Computed values

GeS (germanium monosulfide) in Cmcm by HSE => calculated Eg (direct) 0.71 eV; vs observed: GeS (Pnma): smallest direct gap = 1.6 eV (single crystal, room-temperature absorption)
AsTeS3 in P21/m by Meep, on r²SCAN+rVV10 => WGP extinction ratio at 193 nm 20.1 dB, transmission of the wire grid at 193 nm 27 %
Mg2CdSe3 in Cc by QSGW with the vertex => bandgap Eg (QSGW + vertex) 3.79 eV, minimum direct band gap from QSGW with vertex corrections 3.79 eV
chalcopyrite silver aluminium sulfide, (110) facet by r²SCAN+rVV10 => γ_surf 0.70 J/m2
ErBe13 in Fm-3c by r²SCAN => average volume per atom 9.3 Å^3/atom
GdCu6O8Cl in Fm-3m, temperature: 300, mass of: Cl, mass: 1.0 by Boltzmann equation in r²SCAN+U, with Cl's mass set to 1 (remark: without scattering by electrons or spins; metallic, and in good metals electrons carry most of the heat; the lattice part leaves out scattering by electrons, so may be too high) => b-axis κL at 300 K (r2SCAN+U, phonon BTE, one element's mass altered) 11.22 W/(m·K), lattice thermal conductivity along the c axis at 300 K (BTE, r2SCAN+U, one element's mass altered) 11.22 W/(m·K)
PrCr2Si2C in P4/mmm, (113) facet by r²SCAN => E_vac − EF 4.02 eV
MgZn3O4 in Cm by HSE06 with independent particles => Abbe number νd calculated with HSE06 bands 19.3, HSE06 high-frequency dielectric constant in the independent-particle approximation 3.23, α at 193 nm based on the HSE06 electronic structure 19.37 per μm
Sr2Nb2O7 (strontium pyroniobate) in P-1 by r²SCAN => average volume per atom 14.9 Å^3/atom; vs observed: Sr2Nb2O7 (Cmc21): volume = 13.58 Å³/atom (diffraction)
InGaN2 in I-42d, (001) facet by r²SCAN (remark: may be polar) => γ_surf 2.29 J/m2
Hf7B4C4 in Immm by r²SCAN => average volume per atom 12.2 Å^3/atom
TiTaMo in I4mm by r²SCAN => plasma frequency anisotropy ωp,mid/ωp,max along the principal axes 1, solar absorptivity of a planar surface 37 %, visible light transmittance of a film 10 nm thick 19 %, plasmonic figure of merit −ε′/ε″ at 633 nm 0.00, reflectance at 633 nm 56 %, reflectance difference between polarizations at 633 nm 11 points
clausthalite (lead selenide) by Boltzmann equation in r²SCAN+rVV10 => average frequency-normalised phonon linewidth at 300 K (Boltzmann transport, r2SCAN) 9.10 %
La4BiTe7 in P-4m2 by r²SCAN+rVV10 => average volume per atom 32.0 Å^3/atom
1T-tin diselenide by r²SCAN+rVV10 => crystal density 5.82 g/cm3, energy above the lowest-energy combination of other phases -67 meV/atom, E_coh per atom 3.40 eV/atom; vs observed: density = 6.01 g/cm³ (trigonal), cohesive energy = 3.03 eV per atom (heats of formation)
K2NiF4-type La2CoO4 by r²SCAN => largest atomic magnetic moment 2.35 μ_B, volume magnetization μ0M 0.00 T, min(E_non-FM) − EFM -80 meV per magnetic atom; vs observed: La2CoO4 (Cmce): ordered moment = 2.9 μB (for Co)